{"formula": "post-aragonite SrCO3", "sg": "Pmmn", "xc": "r²SCAN+rVV10", "calculated smallest direct gap [eV]": 5.363}
{"formula": "kotulskite (PdTe)", "sg": "P63/mmc", "case": "+2.25% shear, axes [1-100] and [0001]", "xc": "optB88-vdW", "calculated band gap [eV]": 0.0, "expt.": "unstrained PdTe (NiAs type, P63/mmc): band gap 0 eV (a metal, no gap)"}
{"formula": "tetragonal AuAgRh2Ba4N2", "sg": "P4/mmm", "case": "P4/mmm ordering, 0% unlike pairs", "xc": "optB88-vdW", "density of states within about 0.4 eV of the Fermi level [states/eV per atom]": 0.423}
{"formula": "Ni2Cu7Sn3", "sg": "P3m1", "case": "at 10 GPa", "xc": "DFT-r2SCAN", "density of states within about 0.4 eV of the Fermi level [states/eV per atom]": 0.287}
{"formula": "tetragonal Ir2MoHg", "sg": "P4/mmm", "xc": "DFT-HSE06", "lowest optical phonon at the zone centre (negative if imaginary) [cm⁻¹]": 69.67}
{"formula": "monoclinic Ni4SiGe3", "sg": "Pm", "case": "+3% (010) biaxial strain", "xc": "DFT-PBEsol", "volume [Å³ per atom]": 13}
{"formula": "BeAu2GeO4", "sg": "I-4", "xc": "DFT-r2SCAN", "density [g/cm³]": 9.330, "mean distance to the nearest neighbour [Å]": 1.851, "lattice constant a [Å]": 4.944, "lattice constant c [Å]": 7.857, "mean distance from the Au site to its 4 nearest neighbours [Å]": 2.428}
{"formula": "tetragonal HfLi4S4", "sg": "I-42m", "xc": "DFT-HSE06", "volume [Å³ per atom]": 22}
{"formula": "tetragonal MnMoAs", "sg": "P4/nmm", "xc": "EV93", "net moment [μB per atom]": 0.0}
{"formula": "cubic NiBa4", "sg": "Pm-3m", "xc": "MS-B86bl", "energy of formation [eV per atom]": 0.1}
{"formula": "rhombohedral ZnPb3STe3", "sg": "R3m", "xc": "DFT (LDA)", "elastic constant C44 [GPa]": -0.88}
{"formula": "rhombohedral AgNaC2N2", "sg": "R-3m", "xc": "PET-MAD-S 1.6 (machine-learned potential)", "lowest optical phonon at the zone centre (negative if imaginary) [cm⁻¹]": 58.84}
{"formula": "trigonal InGa2PAs2", "sg": "P3m1", "case": "-1.5% (0001) biaxial strain", "xc": "GFN1-xTB (tight binding)", "energy relative to the unstrained cell [meV/atom]": 4.168, "mean in-plane stress, positive in tension [GPa]": -1.887}
{"formula": "orthorhombic HgAu2SiS2Se2", "sg": "Fmm2", "case": "using the Ag2HgSiS2Se2 cell parameters", "xc": "DFT-HSE06", "calculated band gap [eV]": 0.4}
{"formula": "trigonal MoNb2Se4Te2", "sg": "P3m1", "case": "-0.5% uniaxial deformation along [1-100]", "xc": "rev-vdW-DF2", "density of states within about 0.2 eV of the Fermi level [states/eV per atom]": 0.829, "energy relative to the unstrained cell [meV/atom]": 0.254, "uniaxial stress, positive in tension [GPa]": -0.558}
{"formula": "NaLi2Rh3S6", "sg": "R-3", "case": "+1.6% uniaxial strain along [0001], other dimensions held", "xc": "DFT-r2SCAN", "calculated smallest direct gap [eV]": 1.292}
{"formula": "orthorhombic Cu10Ni5Ti", "sg": "Cmmm", "xc": "DFT-r2SCAN", "calculated band gap [eV]": 0.0}
{"formula": "tetragonal CI4", "sg": "I-42m", "xc": "DD-r²SCANH+SOC", "calculated smallest direct gap [eV]": 2.906, "median energy of the optical transitions [eV]": 8.483}
{"formula": "BaTiRuO6", "sg": "P-31m", "case": "at 1.5 GPa", "xc": "DFT (LDA)", "density of states within about 0.4 eV of the Fermi level [states/eV per atom]": 0.764}
{"formula": "Sn7S2Se2Te3", "sg": "R-3m", "case": "+1.2% biaxial strain in the (0001) plane", "xc": "SG4", "calculated band gap [eV]": 0.0}
{"formula": "hexagonal Ni2MgTe3", "sg": "P6322", "case": "+0.8% (0001) biaxial strain", "xc": "MGGAC", "density of states within about 0.4 eV of the Fermi level [states/eV per atom]": 0.574}
{"formula": "tetragonal BiMg5Ga2", "sg": "I4/mmm", "xc": "DFT (LDA)", "calculated band gap [eV]": 0.0}
{"formula": "trigonal Al3AgCo2", "sg": "P3m1", "xc": "SevenNet-0 (machine-learned potential)", "volume [Å³ per atom]": 15}
{"formula": "triclinic Al3Sc2SiGe", "sg": "P-1", "case": "under biaxial strain of +4.5% in the (001) plane, other dimensions fixed", "xc": "DFT-HSE06", "calculated band gap [eV]": 0.0}
{"formula": "trigonal WTaCr2N4", "sg": "P3m1", "xc": "DFT-r2SCAN", "lattice constant a [Å]": 3.152, "lattice constant c [Å]": 10.46, "density [g/cm³]": 9.685, "mean distance to the nearest neighbour [Å]": 1.916}
{"formula": "orthorhombic HgAgSI", "sg": "Pmma", "case": "+1.6% (001) biaxial strain", "xc": "DFT-PBEsol", "remark": "doubtful: it relaxed to a cell whose proportions differ from the given one's by over 8%", "mean electron mass [electron masses]": 0.28}
{"formula": "orthorhombic MoW5Ta", "sg": "Fmm2", "xc": "DFT-HSE06", "density of states within about 0.2 eV of the Fermi level [states/eV per atom]": 0.315}
{"formula": "tetragonal Nb5Si3", "sg": "I4/mcm", "case": "under an applied pressure of 4 GPa", "xc": "r²SCAN+D3(BJ)-ATM", "volume [Å³ per atom]": 16, "expt.": "Nb5Si3 (I4/mcm) at ambient pressure: volume 15.91 Å³/atom (diffraction)"}
{"formula": "trigonal Ag3Pt6Ir", "sg": "P3m1", "xc": "DFT-HSE06", "remark": "doubtful", "density of states within about 0.2 eV of the Fermi level [states/eV per atom]": 0.656}
{"formula": "WFe3Ni4", "sg": "I4/mmm", "xc": "MACE-MPA-0 (machine-learned potential)", "lowest optical phonon at the zone centre (negative if imaginary) [cm⁻¹]": 122.8}
{"formula": "trigonal ZnCd5S3Se3", "sg": "P3m1", "case": "-2.25% (10-10) biaxial strain", "xc": "TPSS", "hole mass (harmonic mean over directions) [m_e]": 0.299}
{"formula": "rhombohedral SnMnAgTlBr6", "sg": "R3", "xc": "PBEsol+SOC", "largest spin moment on one atom [μB]": 4.364, "largest orbital moment on one atom, in size [μB]": 0.013}